Simulation summary

AgIn4AuSn4 [C2] | DFT-PBEsol | distance from silver to the closest atom in its first coordination shell: 2.838 Å | longest Ag bond length in the first coordination shell: 2.874 Å
Pb2NbTiO6 [P4/mmm] | DFT-PBE | theoretical density: 8.262 g/cm3 | mean NN distance: 2.156 Å | unit cell dimension a: 4.031 Å | cell length c: 8.056 Å | average distance from the Nb site to its 6 nearest neighbors: 2.020 Å
theta-TaN [P-6m2] | DFT (r2SCAN) | V/N: 11 Å^3/atom [measured: volume = 10.78 Å³/atom (diffraction)]
BiSb3Te6 [Pm] | PBEsol0 | theoretical smallest valence-to-conduction band gap at the same k-point: 0.782 eV [measured: BiSb3Te6 (alloy, R-3m): band gap = 0.17 eV (FTIR absorption edge)]